First-principles data

compound  space group  system  theory  result  experiment
beta-gallia(1 0 0) slab  C2/m, monoclinic  thickness t = 17.9 Å  PBEsol+D3(BJ)  EA 4.93 eV  electron affinity 4 eV (single crystal, (100) face, photoemission spectroscopy)
LaMnAs  P4/nmm, tetragonal  -  r²SCAN+rVV10  total magnetic moment per atom 0.95 μ_B/atom  -
TaNbCN  Pmm2, orthorhombic  neutral interstitial H atom, relative to the pure elements, supercell of 32 atoms  r2SCAN meta-GGA  defect formation energy -0.15 eV  -
HfZrN₂  P6̄m2, hexagonal  neutral vacancy on the Zr sublattice, 36-atom host supercell  DFT-LDA  DOS near E_F (about ±0.4 eV) 0.261 states/eV per atom  -